| formula | space group | case | theory | remark | result | lab value |
|---|---|---|---|---|---|---|
| Mg2Be4P3N | Cm | (010) surface plane, 5.3 Å thick layer | vdW-DF-cx | - | calculated band gap 0.66 eV | - |
| Si5C2Ge3 | I-4m2 | - | MACE-MPA-0 (machine-learned potential) | doubtful: it relaxed to a cell whose proportions differ from the given one's by over 8% | lowest optical phonon at the zone centre (negative if imaginary) 70.43 cm⁻¹ | - |
| LiCa2Tl | Fm-3m | Mg_{Tl} center, sublattice concentration 1/8 | DFT (r2SCAN) | doubtful: it includes the strain energy of another functional's geometry | substitution energy 1.36 eV | - |
| NbSnS2Se2 | Pm | 2D form, 3L | PBE+D3(BJ) | - | mean distance to the nearest neighbour 2.527 Å; height between the outermost atoms 14.64 Å; mean spacing of the layers 5.811 Å | - |
| Ga2Al4SbPAs4 | C222 | - | DFT (r2SCAN) | doubtful: it includes the strain energy of another functional's geometry | formation energy -0.51 eV per atom | - |
| In4Ga2TeSe5 | Cm | sheet, 2 layers | r2SCAN+D3(BJ) | - | electron affinity 4.37 eV | - |
| ScSbSTe2 | R3m | 2D form, 1L | PBE+D3(BJ) | doubtful | electron affinity 3.32 eV | - |
| InGa3N4 | P6_3mc | Ga_{In}⁰ center, supercell size: 48 atoms | hybrid DFT (HSE06) | - | calculated widest gap near the Fermi level 2.376 eV; calculated gap between filled and empty levels 2.376 eV | InGa3N4 (alloy, P63mc): band gap 2.55 eV (film, 105 nm, 295 K, optical transmission) |
| NbWS3Se | P3m1 | W_{Se}⁰ center, supercell size: 24 atoms | rev-vdW-DF2 | - | density of states within about 0.4 eV of the Fermi level 0.467 states/eV per atom | - |
| PbCdTe2 | R-3m | (11-20) surface plane, 9.0 Å thick layer | PET-OMat-S (machine-learned potential) | - | surface energy 0.11 J/m² | - |
| krutaite (CuSe2) | - | Fe_{Cu} center, sublattice concentration 1/8 | DFT (PBEsol) | doubtful | density of states within about 0.4 eV of the Fermi level 0.558 states/eV per atom | - |
| HfSn3Se8 | P2/m | - | DFT (PBE) | - | density of states within about 0.4 eV of the Fermi level 0.155 states/eV per atom | - |